Within r2SCAN meta-GGA, the (001) surface of Ba3CaMg (space group Cmcm) (9.3 Å film) is found to have a density of states within about 0.2 eV of the Fermi level of 1.536 states/eV per atom.
Within HSE06 hybrid DFT, the point defect Ge$_\text{S}$ (site 1 of 2) in 4H-ZnS (1 in 16) (remark: doubtful) is found to have a theoretical widest gap near the Fermi level of 1.118 eV, a net spin moment of the cell of 0.500 μB and a largest spin moment on one atom of 0.153 μB. Measurements on undoped ZnS (4H, P63mc) find a band gap of 3.85 eV.
A neutral Zn-on-P antisite (5-fold site) in Ca2Ir4ZnP3 (space group P-4m2) (30-atom cell, from the pure elements) was studied in HSE06 hybrid DFT (remark: doubtful: it includes the strain energy of another functional's geometry), where its formation energy equals 1.12 eV.
Within HSEsol, Ba$_{2}$HfOS$_{3}$ (space group Immm) is found to have a theoretical band gap of 2.51 eV.
The point defect Sn$_\text{i}^{0}$ in Sr$_{2}$Au$_{3}$Sn$_{4}$Ge (space group P$\bar{4}$m2) (30-atom cell, from the pure elements) was studied in r2SCAN meta-GGA (remark: doubtful), where its formation energy equals 2.55 eV.
the Pd$_{3}$Au$_{4}$(010) surface (space group Immm) (9.8 Å film) was studied in r2SCAN meta-GGA, where its work function equals 5.14 eV.
Within DFT (PBEsol), Cs$_{2}$Rb$_{2}$Ag$_{3}$AuS$_{2}$Se$_{2}$ (space group P1) (remark: doubtful: it relaxed to a cell whose proportions differ from the given one's by over 8%) is found to have a hole mass (harmonic mean over directions) of 0.521 m_e and an energy of mixing from CsRbAg2SSe and CsRbAu2SSe in the Amm2 structure of -4.037 meV/atom.
Fe substituting for Mn (site 1 of 2) in Mn2CoNi (space group I-4m2) (1 in 16) was studied in DFT (PBEsol) (remark: doubtful), where its lattice constant a equals 3.479 Å, its lattice constant c equals 7.074 Å, its mean distance from the doped site to its 12 nearest neighbours equals 2.467 Å and its change in volume per atom equals -0.112 %.
N substituting for C (next to 4 Si) in Ta2TiSi2C5 (space group P3m1) (1 in 15) was studied in r2SCAN+SOC, where its density of states within about 0.4 eV of the Fermi level equals 0.361 states/eV per atom.
ordered W$_{0.5}$Mo$_{0.5}$S$_{1.5}$Se$_{0.5}$ (space group Pmc2$_{1}$) was studied in r2SCAN+D3(BJ), where its lattice constant a equals 3.203 Å, its lattice constant b equals 5.540 Å and its lattice constant c equals 12.57 Å.
GeO2 (space group C2/c) was studied in rigid-ion Morse (force field), where its volume equals 14.2 Å³ per atom. Measurements on GeO2 (P42/mnm) find a volume of 9.26 Å³/atom (diffraction).
Mg substituting for In in CoPdAu2In (space group P3m1) (1 in 6) was studied in HSE06 hybrid DFT, where its substitution energy equals -0.32 eV.
Ga substituting for Mo in scheelite-type SrMoO4 (space group I41/a) (1 in 4) was studied in r2SCAN meta-GGA, where its lattice constant a equals 5.424 Å, its lattice constant c equals 12.05 Å, its mean distance from the doped site to its 4 nearest neighbours equals 1.851 Å and its change in volume per atom equals 0.697 %.
NbAu2 (space group I4/mmm) was studied in HSE06 hybrid DFT, where its density of states within about 0.4 eV of the Fermi level equals 0.567 states/eV per atom.
Within r2SCAN+D3(BJ)-ATM, the Ba$_{2}$RuO$_{2}$Se$_{2}$(010) surface (space group C2/m) (10.0 Å film) is found to have a largest spin moment on one atom of 1.312 μB.
Within DFT-LDA, the La$_{3}$GeS$_{2}$(001) surface (space group Immm) (6.3 Å film) is found to have a density of states within about 0.2 eV of the Fermi level of 0.543 states/eV per atom.
The point defect Hf$_\text{Sr}$ in SrAuIn$_{2}$Ge (space group I4mm) (1 in 5) was studied in r2SCAN meta-GGA (remark: doubtful: it includes the strain energy of another functional's geometry), where its substitution energy equals 3.93 eV.
the YRuO$_{4}$(001) surface (space group P2$_{1}$/c) (7.2 Å film) was studied in r2SCAN meta-GGA, where its work function equals 4.66 eV.
The point defect Ge$_\text{As}$ in La$_{5}$In$_{2}$As (space group I4/mcm) (1 in 4) was studied in r2SCAN+SOC, where its density of states within about 0.4 eV of the Fermi level equals 0.869 states/eV per atom.
Within r2SCAN+rVV10, the point defect In$_\text{Pd}$ in PdTe$_{2}$ (space group P$\bar{3}$m1) (1 in 9) is found to have a substitution energy of 0.84 eV.
The point defect C$_\text{P}$ (site 2 of 2) in ordered LaP$_{0.75}$Sb$_{0.25}$ (space group Pmmm) (1 in 12) was studied in SevenNet-0+D3(BJ) (machine-learned potential), where its substitution energy equals 4.45 eV.
Within DFT (PBEsol), V$_{3}$MnIr$_{4}$ (space group Cmmm) is found to have a density of states within about 0.4 eV of the Fermi level of 0.901 states/eV per atom, a spin polarisation near the Fermi level of -1.18 % and a largest spin moment on one atom of 1.740 μB.
Within HSE12s, the LuAgTe$_{2}$(10$\bar{1}$0) surface (space group P$\bar{3}$m1) (11.1 Å film) is found to have an electron affinity of 4.10 eV.
Within PET-OMAD-S (machine-learned potential), the point defect As$_\text{Ti}^{0}$ in a sheet of Ti$_{2}$SiAsTe$_{2}$ (24-atom cell, from the pure elements) is found to have a formation energy of 3.42 eV.
Mg$_{2}$In$_{3}$ (space group R$\bar{3}$m) was studied in DFT (PBEsol), where its volume equals 23.5 Å³ per atom.
Co substituting for Pd (site 1 of 4) in Pd13Al9 (space group P-3m1) (1 in 26) was studied in r2SCAN meta-GGA, where its substitution energy equals 0.95 eV.
Within r2SCAN meta-GGA, the NiCu$_{2}$Zn$_{3}$(110) surface (space group P4/mmm) (7.5 Å film) is found to have a work function of 4.46 eV.
The (010) surface of Ga4BNP4 (space group Cm) (7.2 Å film) was studied in r2SCAN meta-GGA, where its surface energy equals 0.72 J/m².
the CuZn$_{2}$Al(100) surface (space group I4/mmm) (5.6 Å film) was studied in rev-vdW-DF2, where its theoretical band gap equals 0.00 eV.
Within HISS, Cd4SnSe5 (space group I4/mmm) is found to have a theoretical band gap of 0.00 eV.
The (101) surface of Ru4AuAl5 (space group P4/mmm) (8.9 Å film) was studied in rev-vdW-DF2 (remark: doubtful: it includes the strain energy of another functional's geometry), where its surface energy equals 2.60 J/m².
Within r2SCAN meta-GGA, the point defect V$_\text{Mo}^{0}$ (site 1 of 3) in TiMo$_{3}$Se$_{5}$Te$_{3}$ (space group P1) (24-atom cell) is found to have a density of states within about 0.4 eV of the Fermi level of 0.634 states/eV per atom.